Al3PdSr in I4mm, #107 by PET-OMat-S (machine-learned potential) → incompressibility 67 GPa
Au2VNb2 in I4/mmm, #139 by MACE-MPA-0 (machine-learned potential) → incompressibility 164 GPa
Ta2W2C3 in C2/m, #12 by PBEsol → incompressibility 315 GPa
Mo3Co in Pm-3n by EAM (force field) → incompressibility 204 GPa
Ta4BiIn3O16 in P1, #1 by PBEsol → incompressibility 152 GPa
Zn2AgRu in Fm-3m, #225 by PET-MAD-S 1.6 (machine-learned potential) → incompressibility 144 GPa
CsAsSTe in R3m by LDA → incompressibility 42 GPa
ZnFe3 in Pm-3m, #221 by PBEsol → incompressibility 141 GPa
In4GaAs3Sb2 in R3m by PET-OMAD-S (machine-learned potential) → incompressibility 47 GPa
NbSc2Si2 in P4/mbm, #127 by SevenNet-l3i5 (machine-learned potential) → incompressibility 125 GPa
RuV2Ti in Immm, #71 by PET-MAD-S 1.6 (machine-learned potential) → incompressibility 175 GPa
W5Ti3 in Pm by MACE-MPA-0 (machine-learned potential) → incompressibility 202 GPa
RhCa2 in I4/mmm, #139 by PBEsol → incompressibility 33 GPa
LiLuNiSn in F-43m by SevenNet-l3i5 (machine-learned potential) → incompressibility 96 GPa
BiPTe2S in P2/m by PET-MAD-S 1.6+D3(BJ) (machine-learned potential) → incompressibility 33 GPa
Cd2Hg2SSe2Te in C2 by PET-OMat-S (machine-learned potential) → incompressibility 42 GPa
GaAlZn4Sr2Ge2 in Amm2, #38 by PBEsol (remark: doubtful: it relaxed to a cell whose proportions differ from the given one's by over 8%) → incompressibility 63 GPa
ZrSn2Te6 in C2/m by r²SCAN+D3(BJ) (remark: doubtful: it relaxed to a cell whose proportions differ from the given one's by over 8%) → incompressibility 26 GPa
AlCsTe2 in I4/mcm, #140 by PET-MAD-S 1.6 (machine-learned potential) → incompressibility 19 GPa
NiCo5 in P4/mmm, #123 by PET-OMat-S (machine-learned potential) → incompressibility 169 GPa
Ti3ZrS8 in P1, #1 by PET-OMAD-S (machine-learned potential) → incompressibility 82 GPa
InTi2HfC in P4/mmm, #123 by SOGGA → incompressibility 160 GPa
SnBa2OS3 in Immm, #71 by PBEsol+U → incompressibility 64 GPa
GaAl2As3 in Cmc21 by GFN1-xTB (tight binding) → incompressibility 63 GPa
CsClF in I4/mmm, #139 by PBEsol → incompressibility 20 GPa
Ir3VTi4 in I4/mmm, #139 by PBEsol → incompressibility 228 GPa
SnTi4AgC2 in P-6m2, #187 by PBEsol → incompressibility 144 GPa
CoIrGeSi in Pmn2_1, #31 by PBEsol → incompressibility 196 GPa
IrF3 in R-3c by PBEsol → incompressibility 64 GPa
In2CuAuSe4 in I-4, #82 by PBEsol → incompressibility 62 GPa
RhW in P4/mmm, #123 by PET-OMat-S (machine-learned potential) → incompressibility 286 GPa
scheelite-type MoCaO4 by PET-OMAD-S (machine-learned potential) → incompressibility 81 GPa; vs experiment: bulk modulus 82 GPa (high-pressure X-ray diffraction)